Calculated properties

When SrO4 (space group C2/c) is calculated with hybrid DFT (HSE06), the volume per atom is 13 Å³ per atom.

Measurements on CrSi2 (P6222) find a C33 of 385.2 GPa (single crystal), a C44 of 149.1 GPa (single crystal), a Poisson's ratio of 0.18 and a Debye temperature of 793 K (single crystal, from elastic constants, from the single-crystal elastic constants of Nakamura). When hexagonal chromium disilicide is calculated with DFT (r2SCAN), the elastic stiffness constant C33 is 457.9 GPa, the elastic stiffness constant C44 is 170.2 GPa, the ν_VRH is 0.183, the isotropic aggregate VP is 9.381 km s⁻¹, the polycrystalline transverse sound velocity is 5.845 km s⁻¹ and the Debye temperature from elastic constants is 847.4 K.

We ran PET-MAD-S 1.6 (machine-learned potential) on MgCdZn3Se5 (space group Imm2, #44) and found that its bulk modulus B is 55 GPa.

We ran DFT (r2SCAN) on Rh2CuTi3 (space group Cmmm, #65) (in the Rh2CuAl3 lattice) and found that its DOS within ~0.2 eV of EF is 0.706 states/eV per atom.

We ran PET-MAD-S 1.6 (machine-learned potential) on SrLaPd2 (space group P4/mmm, #123) and found that its E_form is -0.7 eV per atom.

When BiTeO (space group I4/mmm, #139) is calculated with r2SCAN+D4, the DOS within ~0.2 eV of EF is 0.084 states/eV per atom.

When BeTe (zinc blende, F-43m) is measured, the smallest direct gap is 4.1 eV (300 K, optical reflection). When beryllium telluride (space group P42/mnm, #136) is calculated with GLLB-SC, the theoretical Eg^dir is 3.426 eV.

We ran hybrid DFT (HSE06) on Fr6H2BrCl3 (space group Cm, #8) (-1.5% (100) biaxial strain) and found that its theoretical Eg^dir is 3.608 eV.

We ran DFT (r2SCAN) on WCo3Al2 (space group P4/mmm, #123) (+1.5% (001) biaxial strain) and found that its volume per atom is 12 Å³ per atom.

When cerium oxyselenide (space group P-3m1, #164) is calculated with DFT (r2SCAN) (remark: doubtful: the cell isn't fully relaxed), the highest spin moment of any atom is 0.948 μB.

We ran PET-MAD-S 1.6 (machine-learned potential) on TiNb3 (space group P4/nmm, #129) and found that its volume per atom is 18 Å³ per atom.

We ran LAK on Mg3NSb (space group Pm-3m) (+1.6% biaxial strain in the (001) plane) and found that its volume per atom is 17 Å³ per atom.